Calculated properties

Task: estimate the DFT-LDA result for RbCN (Pmmn).
Answer: static dielectric constant 4.4

Q: What does DFT (PBEsol) give for cubic Na3TeF (Pm-3m, cubic) (at 4 GPa)?
A: The static dielectric constant is 8.3.

Task: estimate the r2SCAN meta-GGA result for monoclinic Rb2Zn2OSe2 (C2/m, monoclinic) (+2% [100] uniaxial strain, lateral dimensions fixed).
Answer: static dielectric constant 9.6

Task: estimate the r2SCAN meta-GGA result for anticotunnite Li2O (under uniaxial strain of -1% in the [010] direction).
Answer: static dielectric constant 12.9
Experimentally, unstrained Li2O (Fm-3m) has a static permittivity of 6 (at 7-15 GHz, before irradiation, microwave cavity perturbation).

Task: estimate the DFT (PBEsol) result for cubic Sr3SiO5 (P-43m, cubic).
Answer: static dielectric constant 10.4

Q: What does DFT (PBEsol) give for Rb2CaMgSb2 (P-4m2) (remark: doubtful)?
A: The static dielectric constant is 11.9.

Q: What does DFT (PBEsol) give for CsIrS2 (R3m)?
A: The static dielectric constant is 11.8.

Task: estimate the r2SCAN meta-GGA result for monoclinic Ag2Al2STeSe2 (C2, monoclinic) (under biaxial strain of +1% in the (001) plane).
Answer: static dielectric constant 8.8

Task: estimate the DFT (PBEsol) result for monoclinic Ba2SeS2 (C2/m, monoclinic).
Answer: static dielectric constant 19.9

Q: What does r2SCAN meta-GGA give for orthorhombic CsRbSe2 (Pmc21, orthorhombic)?
A: The static dielectric constant is 7.6.

Q: What does r2SCAN meta-GGA give for monoclinic In2TaNbO8 (P2, monoclinic) ((010) plane strained biaxially by +1.5%, remaining dimensions unchanged)?
A: The static dielectric constant is 20.0.

Task: estimate the DFT (PBEsol) result for orthorhombic MgSiN2 (Pna21) (+0.8% biaxial strain in the (001) plane).
Answer: static dielectric constant 9.0
As measured, unstrained MgSiN2 (Pna21) has a static permittivity of 10 (powder).